formula	space group	case	functional	remark	result	measured
Sn2NiPtZr2	R3m	uniaxial [1-100] strain of +3%	PET-MAD-S 1.6 (machine-learned potential)	-	energy relative to the unstrained cell 8.265 meV/atom; uniaxial stress, positive in tension 4.267 GPa	-
titania (TiO2)	P42/nmc	external pressure of 16 GPa	PBEsol	-	change in volume -7.632 %	-
wurtzite CdS	P63mc	-	PBEsol	-	volume 25 Å³/atom	volume = 25.12 Å³/atom (diffraction)
Pd2Pt	I4/mmm	constrained to the PtNi2 lattice	MACE-MPA-0 (machine-learned potential)	without LO-TO splitting	highest zone-center phonon frequency 308 cm-1	-
GaAs	R-3m	-	PBE+D3(BJ)	-	lowest optical phonon at the zone centre (negative if imaginary) 48.00 cm⁻¹	-
VTi3O8	Cmmm	under biaxial strain of +2.4% in the (001) plane	WC	-	largest spin moment on one atom 0.728 μB	-
tantalum monocarbide (TaC)	F-43m	-	PBE	-	volume 14 Å³/atom	TaC (Fm-3m): volume = 11.04 Å³/atom (diffraction)
WN	P63mc	started as P63mc	PBEsol	-	theoretical band gap 0.0 eV	-
cubic sodium tantalum oxide	Pm-3m	-	GW (G0W0@PBE)	-	theoretical smallest direct gap 4.502 eV	NaTaO3 (orthorhombic perovskite, Pnma): band gap = 4.0 eV
TaVC2	R-3m	-	PBEsol	-	bulk modulus 326 GPa	-
NiCoSi2	P4/mmm	under biaxial strain of -3.6% in the (100) plane	GFN1-xTB (tight binding)	without LO-TO splitting	highest zone-center phonon frequency 352 cm-1	-
Ag2CO3	P21/m	-	GLLB-SC	-	mean electron effective mass 0.70 m_e	-